Calculated properties

formula	symmetry	case	lab value	method	remark	result
Na2CdI4	I-42m	-	-	r2SCAN	-	lowest Γ-point phonon frequency excluding acoustic modes (imaginary reported as negative) 20.86 cm-1
tin selenide (SnSe)	R-3m	-	SnSe (Fm-3m): volume = 27.27 Å³/atom (diffraction)	r2SCAN+rVV10+SOC	-	volume per atom 29 A^3/atom
Ti2Ni2InBi	I-42d	-	-	r2SCAN	-	direction-averaged hole mass m_h (harmonic mean) 0.851 m_0; highest phonon frequency at q = 0 for the cell used in the calculation 251.5 cm-1
ordered Cs0.5Rb0.5Br2	C2/m	-	-	PET-OMat-S+D3(BJ) (machine-learned potential)	-	K_0 11 GPa
actinium oxide (Ac2O3)	P-3m1	at 16 GPa	Ac2O3 (P-3m1) at ambient pressure: volume = 18.16 Å³/atom (diffraction)	PET-OMat-S+D3(BJ) (machine-learned potential)	-	volume per atom 15 A^3/atom
CdPb5Se3Te3	P3m1	-	-	PET-OMAD-S (machine-learned potential)	-	Hill shear modulus 6.70 GPa; Young's modulus (Voigt–Reuss–Hill average) 18.92 GPa; elastic stiffness constant C11 48.02 GPa; elastic stiffness constant C12 46.54 GPa; elastic stiffness constant C13 10.70 GPa; elastic stiffness constant C33 87.67 GPa
Sc2O2BrI	P4mm	-	-	rev-vdW-DF2	-	direction-averaged hole mass m_h (harmonic mean) 0.579 m_0; Hill shear modulus 23.12 GPa; Young's modulus (Voigt–Reuss–Hill average) 58.48 GPa; elastic stiffness constant C11 161.1 GPa; elastic stiffness constant C12 38.27 GPa; elastic stiffness constant C13 11.26 GPa
Zr4PdZn	P4/mmm	-	-	HISS	-	volume per atom 20 A^3/atom
MoAlC	P4/nmm	-	-	PBEsol+DMFT	-	largest local d moment surviving at long times in the paramagnet 0.064 Bohr magnetons; highest instantaneous on-site magnetic moment of the d electrons 1.728 Bohr magnetons; mass enhancement factor 1.065
Ba5P4	Cmce	+1.5% biaxial strain in the (001) plane	-	PBEsol	-	strain energy E_s 3.413 meV atom⁻¹; average in-plane stress (tensile positive) 1.142 GPa
Cu2Al2SeSTe2	C2	-1.5% uniaxial strain along [010]	-	r2SCAN	-	lowest Γ-point phonon frequency excluding acoustic modes (imaginary reported as negative) 61.61 cm-1
VClBr3	Pmn2_1	-	-	PBEsol+SOC	-	magnetization M 0.2 μB per atom
Au2ZnSnS3Te	Cm	-	-	PBEsol	-	E_f -0.2 eV per atom
RbAuSe	Cmcm	-	volume = 31.76 Å³/atom (diffraction)	LAK	-	volume per atom 34 A^3/atom
Be3ZnSe4	P-43m	at 10 GPa	-	PBEsol	-	computed direct gap E_g,dir 2.338 eV
NiAs-type titanium monosulfide	-	+1.5% shear strain between [11-20] and [1-100]	-	HSE06	without LO-TO splitting	top zone-centre optical mode 355 cm-1
MgAgCu	P4/nmm	-	-	rVV10	doubtful: it includes the strain energy of another functional's geometry	E_f -0.1 eV per atom
Cs2MgH4	I4/mmm	-	-	r2SCAN	-	static dielectric constant ε_0 9
V3GaO8	Cm	-1.2% uniaxial strain along [010]	-	mBEEF	-	magnetization M 0.2 μB per atom
YSc3In2N6	P2/m	-	-	r2SCAN	-	E_f -1.4 eV per atom
Nb3Sb	Pm-3n	-	-	HSE06	-	electronic density of states near the Fermi level (within about 0.2 eV) 0.289 states/eV per atom
Ca2GeI6	R-3m	-	-	rVV10	-	K_0 17 GPa
Mg6S5Te	Cm	-	-	PBEsol	-	direction-averaged hole mass m_h (harmonic mean) 0.517 m_0; Hill shear modulus 16.60 GPa; Young's modulus (Voigt–Reuss–Hill average) 45.04 GPa; ν_VRH 0.357; polycrystalline longitudinal sound velocity 5.476 km s⁻¹
KNa2TlBrCl3	Pm	-3% biaxial strain in the (001) plane	-	r2SCAN	-	volume per atom 27 A^3/atom
La2GaSi3	Pmm2	-	-	r2SCAN+SOC	-	volume per atom 22 A^3/atom
Fe2AlGaGe2	P4mm	-	-	HISS	-	volume per atom 14 A^3/atom
Ga2Al2B3P7	I-4m2	-	-	PBEsol	-	K_0 111 GPa
In2B5N4As3	Cm	-	-	PBEsol	-	lowest Γ-point phonon frequency excluding acoustic modes (imaginary reported as negative) 33.93 cm-1
GaAl3PAs3	Pm	-	-	PBEsol	-	K_0 75 GPa
LiAgCl2	I-42d	-	-	PBEsol	-	Debye temperature from elastic constants 138.6 K
Ti2Ta4CN5	P3m1	-	-	PBEsol	-	volume per atom 10 A^3/atom
MgY3N	Pm-3m	on the lattice of MgSc3N	-	PBEsol	-	electronic density of states near the Fermi level (within about 0.2 eV) 0.780 states/eV per atom